Simulation summary

With PET-OMAD-S (machine-learned potential), we obtain for β-V$_2$Zn$_2$O$_7$ (at 3 GPa) a volume of 12 Å³/atom. Measurements on V2Zn2O7 (C2/m) at ambient pressure find a volume of 12.71 Å³/atom (diffraction).
With DFT (PBE), we obtain for Ga2AlN2Sb (P3m1) a volume of 17 Å³/atom.
Calculations on AgNa$_3$O (Pm$\bar{3}$m, cubic) with DFT (PBEsol) (remark: doubtful) yield a static permittivity of 14.
With DFT (PBEsol), we obtain for Cu$_3$Ni$_2$ (R$\bar{3}$m, rhombohedral) a volume of 11 Å³/atom.
Calculations on Na$_6$AsPO$_8$ (P23, cubic) with r2SCAN meta-GGA yield a lattice constant a of 5.957 Å, a density of 2.921 g/cm³, a mean distance to the nearest neighbour of 1.876 Å, a shortest distance from As to its first shell of neighbours of 1.702 Å and a longest distance from As to its first shell of neighbours of 1.702 Å.
With DFT (PBE), we obtain for Sn$_5$In (F222, orthorhombic) (-2% biaxial strain in the (001) plane) a lattice constant a of 3.163 Å, a lattice constant b of 8.189 Å, a lattice constant c of 25.68 Å, a density of 7.074 g/cm³, a mean distance to the nearest neighbour of 3.056 Å and a shortest distance from In to its first shell of neighbours of 3.082 Å.
With DFT (PBE), we obtain for InCoHo (Pnma, orthorhombic) a volume of 20 Å³/atom.
With GLLB-SC, we obtain for a 2D sheet of SnZrS$_4$ (+2.4% uniaxial strain in its plane, at right angles to a shortest lattice vector, other dimensions held) a computed band gap of 1.2 eV.
With DFT (PBE), we obtain for AlRbO$_2$ (Pna2$_1$, orthorhombic) (-2% biaxial strain in the (001) plane) a mean electron mass of 0.39 m_e.
With DFT (PBE), we obtain for MgCd$_2$S$_2$Se (P3m1, trigonal) a bulk modulus of 51 GPa.
With DFT (PBE), we obtain for Al$_2$FeLaO$_6$ (Fm$\bar{3}$m, cubic) (remark: not the ground state) a computed band gap of 0.0 eV.
Calculations on MoTi$_3$CN$_3$ (Amm2, orthorhombic) (-3% biaxial strain in the (001) plane) with DFT-LDA yield a density of states within about 0.2 eV of the Fermi level of 0.308 states/eV per atom.
With SevenNet-0 (machine-learned potential), we obtain for Ta3VO10 (Pm) (-1% biaxial strain in the (001) plane) an energy relative to the unstrained cell of 2.478 meV/atom and a mean in-plane stress, positive in tension of -3.153 GPa.
With r2SCAN meta-GGA, we obtain for WNbCsO$_6$ (Imma, orthorhombic) a hole mass (harmonic mean over directions) of 1.584 m_e.
With DFT (PBEsol), we obtain for Cd$_4$Pb$_4$S$_7$Se (Cm, monoclinic) (+2.4% uniaxial strain along [001]) an energy relative to the unstrained cell of 0.627 meV/atom and a uniaxial stress, positive in tension of 0.332 GPa.
With DFT (PBEsol), we obtain for cubic RuCaO$_3$ a net moment of 0.3 μB/atom.